Calculated properties

compound; symmetry; case; functional; remark; heat of formation [eV per atom]; measured
Pb₂SSe; P4/nmm; -; LDA; doubtful: it includes the strain energy of another functional's geometry; -0.54; -
BiSb₃STe₂Se₃; Cm; -; MACE-MPA-0 (machine-learned potential); doubtful: it includes the strain energy of another functional's geometry; -0.16; -
FeB-type HfSi; Pnma; -; SevenNet-l3i5 (machine-learned potential); -; -0.83; formation enthalpy = -34 kcal/mol (298 K, listed as formation energy)
CdAl2; Immm; -; MACE-MPA-0 (machine-learned potential); doubtful: it relaxed to a cell whose proportions differ from the given one's by over 8%; 0.15; -
Li₃AgMg₂C₄O₁₂; P1; -; PBE; doubtful: it includes the strain energy of another functional's geometry; -1.78; -
ZrAsP; Pmc21; -; PBE; doubtful: it includes the strain energy of another functional's geometry; -0.90; -
MgZnBi₄O₁₂; Pm; -; PBE; doubtful: it includes the strain energy of another functional's geometry; -0.97; -
Sn2Ge2AsS2Cl; Pm; -; PET-MAD-S 1.6 (machine-learned potential); doubtful: it includes the strain energy of another functional's geometry; -0.29; -
YGaO₃; I4/mcm; -; PBE; -; -2.56; -
Sr₃ZrNb₂O₉; P3̄m1; -; SevenNet-l3i5 (machine-learned potential); -; -2.89; -
Bi₂Sb₂STe₂Se₃; Pm; -; PET-OMAD-S+D3(BJ) (machine-learned potential); -; -0.27; -
rock-salt HfN; Fm-3m; -; PW91; doubtful: it includes the strain energy of another functional's geometry; -1.72; formation enthalpy = -88.2 kcal/mol (B1, 298 K)
WSiC₂; R3m; -; PET-OMat-S (machine-learned potential); -; 0.27; -
InGaSSe; R3m; free-standing 2D crystal, 1-layer; PET-MAD-S 1.6+D3(BJ) (machine-learned potential); -; -0.63; -
In₂TeSe; P3m1; -; PBEsol+D3; doubtful: it includes the strain energy of another functional's geometry; -0.37; -
HfZr₃Pt₄Ge₄; P4̄3m; -; PBEsol; -; -1.02; -
HfTiNi2Sn2; Pmn21; -; r2SCAN; -; -0.63; -
Ga4PN3; P-43m; -; PBE; doubtful: it includes the strain energy of another functional's geometry; -0.18; -
paraelectric LiTaO₃; -; -; MACE-MPA-0 (machine-learned potential); -; -2.86; LiTaO3 (rhombohedral, R3c): formation enthalpy = -1416 kJ/mol (powder, 298 K, oxide melt solution calorimetry with thermochemical cycle)
Bi₄Sb₂Te₄S₅; -; free-standing 2D crystal; PET-OMAD-S (machine-learned potential); -; -0.22; -
PtTe; R3̄m; free-standing 2D crystal, 1-layer; PET-OMat-S (machine-learned potential); doubtful: it includes the strain energy of another functional's geometry; -0.31; -
Mg₃ZnS₄; R3̄m; -; PBEsol; -; -1.25; -
NbMoS₄; Cm; free-standing 2D crystal, 1-layer; r²SCAN+D3(BJ); -; -1.07; -
Hf₃Ti₃O; Cm; -; LDA; doubtful: it includes the strain energy of another functional's geometry; -0.91; -
CdHgZn₃S₅; R3m; -; PBEsol; -; -0.62; -
CSi₃; P3m1; -; MACE-MPA-0 (machine-learned potential); -; 0.25; -
HfSnSe₃Te; Cm; free-standing 2D crystal, 1-layer; LDA; doubtful: it includes the strain energy of another functional's geometry; -0.64; -
Li₃N; P6/mmm; -; PBE; doubtful: it includes the strain energy of another functional's geometry; -0.35; formation enthalpy = -39.42 kcal/mol (298.15 K, weighted mean of two determinations, solution calorimetry)
Nb3VO8; C222; -; LDA; -; -2.90; -
Co₂Ni₄P₃; Amm2; -; PBE; -; -0.52; -
Ta₃NbAs₄P₄; Cm; -; PBE; -; -0.59; -
Ga₂ScAl₃B₂N₈; Cm; -; PBE; -; -0.94; -